| Compound | Space group | System | lab value | Method | Remark | Calculated Eg [eV] |
|---|---|---|---|---|---|---|
| InGaAlAs3 | P3m1 | - | - | PBEsol0 | - | 1.41 |
| CoMgV4O8 | #216 | in the unit cell of CoMgCr4O8 | - | HSE03 | - | 0.00 |
| Si2N2O | Cmc21 | +0.5% biaxial strain in the (001) plane | - | PBE0@PBE | - | 7.07 |
| MgGeN2 | #156 | -1.5% uniaxial strain parallel to [0001] | MgGeN2 (Pna21): band gap 4.28 eV (film, optical transmittance) | HSE06@PBE | - | 1.49 |
| CaMgZn4As4 | #10 | -1.2% (001) biaxial strain | - | LDA+U | doubtful: the gap is so narrow that the bands may be crossed or inverted | 0.11 |
| Ta2O5 | #8 | +1.5% [100]/[010] shear strain | unstrained Ta2O5 (phase not stated): band gap 4.0 eV (approximate) | HSE | doubtful: the differences between the cells may be largely numerical noise or rounding | 4.57 |
| Ta2NbMoC4 | #8 | +2.4% (001) biaxial strain | - | optB88-vdW | - | 0.00 |
| NaLaSn2O6 | #225 | - | - | r²SCAN | - | 2.51 |
| HfC | #186 | - | - | HSE06@PBE | - | 1.34 |
| AlNbO4 | #115 | - | - | AM05 | - | 2.23 |
| Rb2PtI6 | Fm-3m | -1.5% biaxial strain in the (001) plane | unstrained Rb2PtI6 (Fm-3m): optical gap 1.33 eV (powder) | WC | - | 0.22 |
| paraelectric LiNbO3 | - | +1.5% (0001) biaxial strain | unstrained LiNbO3 (R3c): band gap 3.95 eV (optical absorption) | GGA-PBEsol | - | 2.55 |
| HfTe3 | - | two-dimensional structure | - | HSE | - | 0.00 |
| LiInO2 | I41/amd | - | optical gap 4.0 eV (from a Tauc plot, at an unstated temperature, by diffuse reflectance, on a powder) | SCAN | - | 2.47 |
| Pt2Ru2GeSi | R3m | - | - | r2SCAN+rVV10 | - | 0.00 |
| YInSi2O7 | #5 | - | - | GW (G0W0 from PBE) | - | 5.87 |
| LiAlCl4 | P-42c | - | - | GGA-PBE | - | 5.44 |
| ordered TlBr0.5I0.5 | #123 | - | - | HSE06@PBE | - | 2.55 |
| HgZnSSe | P3m1 | - | - | WC | - | 0.36 |
| ordered Mg0.5Cd0.25Zn0.25O | #99 | - | - | HSE06@PBE | - | 2.06 |
| LiSbTe2 | P-3m1 | -2% uniaxial strain along [0001] | - | HSE06@PBE | - | 0.87 |
| GeC | - | two-dimensional structure, +1.6% uniaxial strain along the shortest lattice vector | - | GGA-PBEsol | - | 2.06 |
| Fe5B2Si | #140 | -0.75% uniaxial strain parallel to [001] | unstrained Fe5B2Si (I4/mcm): band gap 0 eV (metallic, no gap) | GGA-PBEsol | - | 0.00 |
| KNbO3 | Amm2 | - | - | GGA-PBE | - | 2.32 |
| Ag2In3 | C2/m | at 1 GPa | - | r²SCAN | - | 0.00 |
| HfWZr2Si4 | #6 | -3% axial strain along [010] at fixed cross-section | - | GGA-PBEsol | - | 0.00 |
| ordered Sn0.25Ge0.75O2 | #65 | -2.4% uniaxial strain parallel to [010] | - | HSE06@PBE | - | 3.11 |
| Ge3ZrO8 | P-4m2 | - | - | r²SCAN | - | 2.11 |
| PbTiO3 | #38 | -3% (100) biaxial strain | - | PBE0 | - | 3.86 |
| GeSn2S3Se3 | - | two-dimensional structure | - | r²SCAN | - | 1.03 |
| AgLiClBr | #156 | +1% (10-10) biaxial strain | - | HSE06@PBE | - | 3.36 |
| ordered Al0.5Ga0.5Sb | #115 | - | - | GGA-PBE | - | 0.34 |